{"compound": "Co3NiSi8", "space_group": "Pm-3m, #221", "system": "aluminum-for-silicon substitution, 1 in 16", "method": "DFT-r2SCAN", "remark": "doubtful: it includes the strain energy of another functional's geometry", "substitution energy [eV]": 0.04}
{"compound": "ScAl4GaN6", "space_group": "Cm, #8", "method": "DFT-PBEsol", "mean electron mass [m_e]": 0.58}
{"compound": "SnGe2C3", "space_group": "Imm2", "system": "(010) surface, 5.0 Å film, hydrogen-capped", "method": "DFT-r2SCAN", "ionization energy [eV]": 4.55}
{"compound": "SiO2", "space_group": "Pna21, #33", "method": "DFT-PBE", "energy of formation [eV/atom]": -2.78, "experiment": "SiO2 (α-quartz, P3121): formation enthalpy = -217.5 kcal/mol (rotating-bomb calorimetry)"}
{"compound": "Al3AsP2O12", "space_group": "C2, #5", "method": "DFT-PBE", "mean distance from As to its 4 nearest neighbours [Å]": 1.705, "mean distance from P to its 4 nearest neighbours [Å]": 1.539}
{"compound": "BaSrCuO2Br", "space_group": "R3m", "method": "GLLB-SC", "theoretical band gap [eV]": 5.10}
{"compound": "Bi2SSeTe", "space_group": "R3m, #160", "system": "2D sheet, 2 layers", "method": "DFT-r2SCAN", "remark": "doubtful", "electron affinity [eV]": 5.33}
{"compound": "LaAg", "space_group": "Pm-3m, #221", "method": "DFT-PBEsol", "theoretical band gap [eV]": 0.00, "experiment": "band gap = 0 eV (a metal, no gap)"}
{"compound": "CdHgSTe", "space_group": "R3m, #160", "system": "(11-20) surface, 4.4 Å film", "method": "DFT (LDA)", "remark": "doubtful: it includes the strain energy of another functional's geometry", "surface energy [J/m2]": 0.31}
{"compound": "Ti4InAlC2", "space_group": "P-6m2, #187", "system": "neutral aluminum vacancy, under -1.5% of biaxial strain in the (0001) plane, 32-atom cell", "method": "DFT-PBEsol", "mean outward shift of the defect site's first shell of neighbours [Å]": 0.003, "largest shift of a host atom [Å]": 0.027}
{"compound": "CaPd2As2", "system": "(100) surface slab, about 9 Å thick (on the ordered crystal's own axes), with Si for the outermost As", "method": "DFT-PBEsol", "remark": "doubtful", "density of states within about 0.2 eV of the Fermi level [states/eV per atom]": 0.582}
{"compound": "beta-HgS", "space_group": "F-43m, #216", "system": "(110) surface, 8.3 Å film", "method": "PET-MAD-S 1.6 (machine-learned potential)", "surface energy [J/m2]": 0.22}
{"compound": "GaN", "system": "(110) surface slab, about 11 Å thick, with Al for the outermost Ga", "method": "PBE+D4", "ionization energy [eV]": 5.42}
{"compound": "PtAl", "space_group": "P4/mmm, #123", "system": "(110) surface, 6.8 Å film", "method": "DFT-PBE", "density of states within about 0.2 eV of the Fermi level [states/eV per atom]": 0.419}
{"compound": "EuCuO2", "space_group": "R-3m, #166", "system": "(11-20) surface, 3.7 Å film", "method": "DFT-r2SCAN", "net moment [μB/atom]": 1.50}
{"compound": "PtPdGe2", "space_group": "Pmn21, #31", "system": "(100) surface, 5.5 Å film", "method": "DFT-PBE", "surface energy [J/m2]": 1.09}